Calculated properties

According to PET-OMAD-S (machine-learned potential), CdSeO3 (space group Pnma, orthorhombic) has an atomic volume of 13 Å^3/atom. When it is measured, the volume is 13.43 Å³/atom (298 K, diffraction).
According to PET-OMat-S (machine-learned potential), MoAl2 (space group P4/mmm, tetragonal) has an atomic volume of 19 Å^3/atom.
At the PBEsol level, Ba2TiNbO6 (space group P4/mmm, tetragonal) (at 5 GPa) shows an atomic volume of 13 Å^3/atom.
According to LDA, GeSiP2 (space group P3m1) (at 1 GPa) has an atomic volume of 22 Å^3/atom.
According to PBEsol, Zr2Si3CGe4 (space group R3m, rhombohedral) has an atomic volume of 18 Å^3/atom.
At the PBE+D3(BJ) level, MgSnO2 (space group Imma, orthorhombic) (at 2 GPa) shows an atomic volume of 16 Å^3/atom.
According to PET-OMat-S (machine-learned potential), Sn3PO4F3 (space group R3) (+0.5% biaxial strain in the (0001) plane) has an atomic volume of 19 Å^3/atom. Measurements on unstrained Sn3PO4F3 (R3) find a volume of 17.34 Å³/atom (diffraction).
According to PBE, NaLiCu2O4 (space group P-1) (+1.5% biaxial strain in the (010) plane) has an atomic volume of 11 Å^3/atom.
At the PBE+U level, Li4MnTeO6 (space group C2) shows an atomic volume of 10 Å^3/atom.
At the PBE+D3(BJ) level, Sb16Te3 (space group R-3m) (+2% biaxial strain in the (0001) plane) shows an atomic volume of 31 Å^3/atom.
According to PBEsol, Mg5ZnO6 (space group C2/m, monoclinic) (biaxial ε_∥ = +2.4%, (001) plane) has an atomic volume of 10 Å^3/atom.
At the CHGNet 0.3.0 (machine-learned potential) level, rock salt InP shows an atomic volume of 21 Å^3/atom. When InP (F-43m) is measured, the volume is 25.03 Å³/atom (diffraction).
According to r²SCAN+rVV10, ordered Ba0.5Ca0.5TiO3 (space group P4mm, tetragonal) has an atomic volume of 12 Å^3/atom.
According to SevenNet-l3i5 (machine-learned potential), SnCSi6 (space group P-42m) (-1.5% biaxial strain in the (001) plane) has an atomic volume of 19 Å^3/atom.
At the Buckingham (force field) level, TiO2 (space group P3121, trigonal) shows an atomic volume of 21 Å^3/atom. As measured, TiO2 (P42/mnm) has a volume of 10.41 Å³/atom (diffraction).
According to PBEsol, zinc blende SnS has an atomic volume of 33 Å^3/atom. In experiments on SnS (Pnma), the volume is 24.54 Å³/atom (diffraction).